1. A15 V3Ge (Pm-3n, No. 223), +1% uniaxial strain along [111]: r2SCAN meta-GGA computed band gap 0.00 eV; vs observed: unstrained V3Ge (Pm-3n): band gap = 0 eV (a metal, no gap)
2. In2BAlN4 (I-4): HSE06@PBE computed band gap 2.50 eV
3. GaInPAs (P3m1, No. 156), on the lattice of InGaPSb: r²SCAN+D3(BJ) computed band gap 0.00 eV
4. Ruddlesden-Popper HfSr2O4 (I4/mmm, No. 139), -0.8% biaxial strain in the (100) plane: HSE06@PBE computed band gap 5.43 eV
5. Zr3Ge3N8 (C2, No. 5): B3LYP computed band gap 3.14 eV
6. In4P3As (I-42m, No. 121): PBE0 computed band gap 1.75 eV
7. In2Li2SeS3 (C2, No. 5): r²SCAN+D3(BJ)-ATM computed band gap 2.53 eV
8. BiSi2NbO8 (I-4m2): HSE06 hybrid DFT computed band gap 2.11 eV
9. PbSnHfTiO6 (F-43m), at 6 GPa: DFT (PBEsol) computed band gap 1.99 eV
10. Sr3HfTi2O9 (P4/mmm), +1% biaxial strain in the (001) plane: HSEsol computed band gap 3.11 eV
11. P-copper tungsten sulfide: rev-vdW-DF2 computed band gap 1.28 eV; vs observed: Cu2WS4 (I-42m): band gap = 2.1 eV (powder, diffuse reflectance)
12. chalcopyrite AgGaSe2 (I-42d), -3.6% biaxial strain in the (001) plane: PW91 computed band gap 0.35 eV; vs observed: unstrained AgGaSe2 (chalcopyrite, I-42d): band gap = 1.8 eV (298 K)
13. alpha-bismuth(III) selenide: HSE06@PBE computed band gap 0.52 eV; vs observed: band gap = 0.27 eV (tetradymite, 298 K)
14. alpha-beryllium chloride, +3.6% biaxial strain in the (001) plane: rVV10 computed band gap 6.11 eV
15. Ga3AlO6 (R3, No. 146), -1% biaxial strain in the (0001) plane: HSE06@PBE computed band gap 4.88 eV; vs observed: Al0.5Ga1.5O3 (alloy, monoclinic beta, C2/m): band gap = 5.15 eV (film, XPS energy loss onset)
16. HfPbSr2O6 (Fm-3m, No. 225): HSE06 hybrid DFT computed band gap 4.16 eV
17. SnSi5C6 (P3m1, No. 156): GFN1-xTB (tight binding) computed band gap 1.84 eV
18. ScYB2O6 (R-3, No. 148): HSE03 computed band gap 6.29 eV
19. monoclinic tungsten(VI) oxide (P2_1/c, No. 14): DFT (PBEsol) computed band gap 1.34 eV; vs observed: band gap = 2.7 eV (n-type)
20. MoV3Ti4N4 (Pmm2, No. 25), -3% biaxial strain in the (010) plane: DFT (PBEsol) computed band gap 0.00 eV
21. HgCdAsBr (P3m1, No. 156), on the lattice of CdHgAsCl: DFT-LDA computed band gap 0.00 eV
22. Al2Ga5InN8 (I-4m2, No. 119): HSE06@PBE computed band gap 2.97 eV
23. Zn2STe (P-4m2, No. 115), -2.25% biaxial strain in the (110) plane, other dimensions held: rev-vdW-DF2 computed band gap 0.82 eV; vs observed: unstrained ZnS0.5Te0.5 (alloy): band gap = 2.36 eV
24. WLa2O6 (I-42m, No. 121), -2% biaxial strain in the (001) plane: HSE06@PBE computed band gap 5.77 eV
25. C (carbon), 2D sheet, +2.4% biaxial strain in its plane: r2SCAN meta-GGA computed band gap 0.00 eV
26. Ti2N2O (Cmc21), +1.5% uniaxial strain along [100]: DFT (PBE) computed band gap 2.14 eV
27. VReS2Se2 (P-6m2, No. 187): revPBE computed band gap 0.00 eV
28. 2H delafossite cuprous aluminate: HSEsol computed band gap 3.70 eV
29. Sc2InAlO6 (R3), at 4 GPa: WC computed band gap 3.76 eV
30. In2Al3As5 (R3m): DFT (PBEsol) computed band gap 0.67 eV
31. AlYSi2O7 (C2, No. 5), on the lattice of YScSi2O7: r2SCAN meta-GGA computed band gap 4.76 eV
32. Ge3Si7 (Imm2), at 2 GPa: PBEsol0 computed band gap 1.54 eV; vs observed: Si0.7Ge0.3 (alloy, amorphous): optical gap = 1.55 eV (film, hydrogenated (a-Si1-xGex:H), glow discharge)